First-principles data

## NaSc3Ga4Hf2N10 (R3m, No. 160)
r2SCAN results
bulk modulus: 172 GPa

## Rb2BaMo2O8 (R-3m, No. 166)
HSE06 results
theoretical least direct gap: 6.14 eV

## KLiPt3Zn2Ga3 (P4/nmm, No. 129)
r²SCAN+rVV10 results
mean surface energy of the equilibrium shape: 0.45 J/m²
share of the equilibrium shape on its main form of face: 71 %
flatness of the equilibrium shape: 4.58
elongation of the equilibrium shape: 1
formation energy of a 5 nm particle: -0.429 eV per atom

## Ba2Pd3PtTl2In2 (C2), (10-1) surface
RPBE results
adsorption energy of whole CO2 in RPBE: -0.57 eV

## ordered Hg0.25Zn0.75S (P63mc, No. 186)
r²SCAN+rVV10 results
mean surface energy of the equilibrium shape: 0.58 J/m²
share of the equilibrium shape on its main form of face: 42 %
flatness of the equilibrium shape: 1

## Mo2Rh (P21/m)
r2SCAN results
formation energy: -0.05 eV per atom

## LiCu2TaTe4(001) surface (P-42m, No. 111)
r²SCAN+rVV10 results
ionization potential: 3.67 eV

## FePd2Au2(001) surface (I4/mmm, No. 139), slab: large
r2SCAN results
adsorption energy of H by r2SCAN: 0.05 eV
adsorption energy of O by r2SCAN: 2.79 eV
adsorption energy of H less that of O by r2SCAN: -2.74 eV

## Li6O2Te (Pnma, No. 62)
HSE06 results
theoretical least direct gap: 4.64 eV

## Fe2SiB2 (Cmmm), (131) surface
r2SCAN results
surface energy: 1.57 J/m²

## rhombohedral perovskite LaAlO3
r2SCAN results
volume: 10.9 Å³ per atom
experiment: volume 11.05 Å³/atom (diffraction)

## MgHfN2 (I41/amd, No. 141), ion: Cu, by: interstitial, directions: 1
a search for hops corrected in HSE06 (with a learned potential, which alone relaxed some or all structures) results
migration barrier for interstitial Cu along the easiest path, by HSE06: 0.83 eV

## YAlBr6 (C2/c)
PBEsol ΔSCF, scaled to measurement results
estimated energy of Ce³⁺'s lowest 4f-5d absorption: 3.53 eV

## Cu2TiAl(111) surface (Fm-3m, No. 225)
r2SCAN results
surface energy: 2.08 J/m²

## Hf3Mo2Si3 (P63/mcm, No. 193)
r2SCAN results
bulk modulus: 186 GPa

## In14N9 (I-4m2), (001) surface
r²SCAN+rVV10 results
work function: 4.49 eV

## Sr4Sc7HfZr4AsS23 (P1, No. 1)
r²SCAN+rVV10 results
net magnetic moment: 0.00 μB per atom

## TiCoCu2 (Pmmn)
r2SCAN results
density: 8.03 g/cm³
energy above competing phases: 99 meV/atom
cohesive energy: 4.41 eV/atom
states at Fermi level: 0.37 per eV per atom

## Ti13Pt19N6 (Pm-3m, No. 221)
PBEsol results
density: 14.49 g/cm³
states at Fermi level: 0.73 per eV per atom

## LiVO2(OH)2 (P21, No. 4)
r²SCAN+rVV10 results
density: 2.74 g/cm³
cohesive energy: 4.75 eV/atom

## Pt2ThO4 (I41/a, No. 88)
r2SCAN results
density: 12.50 g/cm³
energy above competing phases: 122 meV/atom
cohesive energy: 6.06 eV/atom

## K4B9C14N5 (R3, No. 146)
r2SCAN results
net magnetic moment: 0.00 μB per atom

## CsZr6BCl14 (Cmce, No. 64), neutral chlorine vacancy, Cl-rich growth conditions
r²SCAN+rVV10 results
formation energy: 4.51 eV

## Ba3FeMo2O12 (C2/c, No. 15)
r2SCAN results
density: 4.80 g/cm³
energy above competing phases: 16 meV/atom
cohesive energy: 5.57 eV/atom